How well do first-principles methods describe CaGaO(BO3) (Ccc2)?

Volume: calculated: DFT-HSE06 13.52 Å³/atom; DFT-r2SCAN 13.42 Å³/atom | expt.: 13.38 Å³/atom (diffraction)